First-principles data

| formula | symmetry | system | method | remark | result | lab value |
|---|---|---|---|---|---|---|
| BiMg4SbN6 | Cm, no. 8 | - | PET-MAD-S 1.6 (machine-learned potential) | - | Voigt–Reuss–Hill shear modulus 60.51 GPa; VRH Young's modulus 154.2 GPa; frequency of the highest optical mode at Γ in the computed cell 724.8 cm-1; Voigt-Reuss-Hill Poisson ratio ν_VRH 0.274; polycrystalline longitudinal elastic wave velocity vl 6.212 km/s; shear sound speed (polycrystalline) 3.466 km/s | - |
| Ni2ZrCd | P4/mmm, no. 123 | - | r²SCAN | - | mass density 8.491 g/cc; avg. NN distance rNN 2.708 Å; lattice parameter along the a axis 3.184 Å; c-axis lattice parameter 6.191 Å; average distance from the Cd site to its 14 nearest neighbors 2.943 Å | - |
| Zn2PAt | I-42d, no. 122 | - | GGA-PBEsol | without LO-TO splitting | ω_max(Γ) 403 cm-1 | - |
| Cu4CdSrO6 | Pmm2, no. 25 | (001) biaxial strain, ε∥ = +3.6%, ε⊥ = 0 | GGA-PBEsol | - | near-Fermi-level density of states (DOS, window half-width ≈ 0.4 eV) 0.319 states/eV per atom; average in-plane stress (σxx + σyy)/2 (tensile > 0) 9.826 GPa | - |
| AuIrV6 | Pm-3, no. 200 | - | optB88-vdW | doubtful: it includes the strain energy of another functional's geometry | ΔEf -0.27 eV/atom | - |
| Al2Pt2LaIn | P-3m1, no. 164 | - | rev-vdW-DF2 | - | bulk modulus 105 GPa | - |
| In2Te5 | I4/m | - | PBE0-1/3 | - | calculated band-gap energy 2.73 eV | - |
| hcp Sr | P63/mmc, no. 194 | - | GGA-PBEsol | - | V/N 52.3 Å3/atom | Sr (Fm-3m): volume = 56.32 Å³/atom (diffraction) |
| Be2Si2PBi3 | C2, no. 5 | - | r2SCAN+D4 | - | ΔEf 0.17 eV/atom | - |
| Co3Ni | Pm-3m | at 3 GPa | revTPSS | - | total magnetic moment per atom 1.41 Bohr magnetons per atom | - |
| ordered Ba3.5Ca0.5Cd | P1, no. 1 | - | GGA-PBEsol | - | ΔEf -0.12 eV/atom | - |
| MnCo2Ge | Fm-3m | - | MACE-MPA-0 (machine-learned potential) | - | V/N 11.8 Å3/atom | - |
| half-Heusler PtTiGe | F-43m, no. 216 | ε_biax = -1.5% in the (110) plane | HSE | - | calculated band-gap energy 1.56 eV | - |
| 3R-GaCuO2 | - | - | r²SCAN | without LO-TO splitting | ω_max(Γ) 726 cm-1 | highest zone-centre phonon = 729 cm⁻¹ (rhombohedral delafossite, Raman spectroscopy) |
| Al3N2P | P3m1, no. 156 | - | SevenNet-0 (machine-learned potential) | - | V/N 13.1 Å3/atom | - |
| InTl2KBr4 | P2/m, no. 10 | ε_biax = -1.6% in the (100) plane | PBE0 | - | calculated lowest direct bandgap 3.125 eV | - |
| Au9InSb2 | P-3m1 | - | r²SCAN | doubtful | near-Fermi-level density of states (DOS, window half-width ≈ 0.4 eV) 0.303 states/eV per atom | - |
| orthorhombic In2Ba2O5 | - | ε_biax = +2% in the (001) plane | GGA-PBEsol | doubtful | ε∞ (isotropic average) 4.729; mean long-wavelength refractive index 2.175 | - |
| Ga5PN3Sb | Imm2, no. 44 | - | PET-OMat-S (machine-learned potential) | doubtful: it relaxed to a cell whose proportions differ from the given one's by over 8% | ΔEf -0.14 eV/atom | - |
| RuRhGa2 | P4/mmm | - | rSCAN | - | calculated band-gap energy 0.00 eV | - |
| α′-InAg3 | Pm-3m, no. 221 | +1% uniaxial strain parallel to [111] | HSE | - | near-Fermi-level density of states (DOS, window half-width ≈ 0.2 eV) 0.245 states/eV per atom; average electron speed at the Fermi level 14.19 10⁵ m/s | - |
| GaAl7Ca2O14 | P1, no. 1 | - | r²SCAN | - | frequency of the highest optical mode at Γ in the computed cell 940.9 cm-1; formation energy referenced to the C2/c phases of CaGa4O7 and CaAl4O7 0.745 meV atom⁻¹ | - |
| Mg2Be2SeTe3 | R3m, no. 160 | - | DD-RSH-CAM | - | calculated band-gap energy 3.32 eV | - |
| IrV7 | I4/mmm, no. 139 | - | r²SCAN | without LO-TO splitting | ω_max(Γ) 317 cm-1 | - |
| ordered AlAs0.5Sb0.5 | P-4m2, no. 115 | -1.5% uniaxial deformation along [110], cell otherwise fixed | GGA-PBEsol | - | calculated band-gap energy 0.60 eV | - |
| AlTiB4 | P6/mmm, no. 191 | superlattice, 1/1 stacking | RPA@r2SCAN | - | ΔEf -0.50 eV/atom | - |
| NiCoMn2Y2Ge4 | C222, no. 21 | - | GGA-PBEsol | - | near-Fermi-level density of states (DOS, window half-width ≈ 0.2 eV) 0.924 states/eV per atom; spin polarization ratio near the Fermi energy -21.16 %; Voigt–Reuss–Hill shear modulus 58.13 GPa; VRH Young's modulus 149.7 GPa; largest local spin magnetic moment μ_spin 2.458 μ_B; Voigt-Reuss-Hill Poisson ratio ν_VRH 0.288 | - |
| PbAgLiF6 | P312, no. 149 | - | HSE | - | lowest Γ-point phonon frequency excluding acoustic modes (imaginary reported as negative) -40.77 cm-1 | - |
| V4Mo2N3 | C2 | - | HSE | - | calculated band-gap energy 0.00 eV | - |
| SnPd2Ca | R-3m, no. 166 | - | PET-OMat-S (machine-learned potential) | - | V/N 21.5 Å3/atom | - |
| NbMoAg2Al4 | P-4m2 | - | r²SCAN | - | ab-plane electron-phonon resistivity at room temperature 53.09 μΩ-cm; phonon-limited resistivity along the c axis at room temperature 52.42 μΩ-cm; electron-phonon coupling constant λ 0.725; electron mean free path λ (300 K) 3.609 nm | - |
| PbMn2I6 | C2/m | - | TASK | - | total magnetic moment per atom 1.11 Bohr magnetons per atom | - |